| Compound | Symmetry | measured | Theory | B_0 [GPa] |
|---|---|---|---|---|
| FeMnNiPd | No. 47 | - | MACE-MPA-0 (machine-learned potential) | 150 |
| ReO3-type AlF₃ | - | AlF3 (R-3c): bulk modulus = 53.06 GPa (powder, 295 K, diamond-anvil X-ray diffraction) | PET-OMAD-S (machine-learned potential) | 127 |
| Cd₂F₆Sr | No. 164 | - | SevenNet-l3i5 (machine-learned potential) | 85 |
| Hf₃Si₃W₂ | No. 193 | - | MACE-MPA-0 (machine-learned potential) | 198 |
| Si-II | - | Si (Fd-3m): bulk modulus = 98 GPa (isothermal) | GFN1-xTB (tight binding) | 120 |
| B₆La | No. 221 | bulk modulus = 163.2 GPa (single crystal, 300 K, from measured elastic constants, sound velocity) | DFT (PBEsol) | 181 |
| Al₂GaN₃ | No. 119 | - | PET-MAD-S 1.6 (machine-learned potential) | 196 |
| Ge₂Si₂WZr | No. 38 | - | PET-OMat-S (machine-learned potential) | 136 |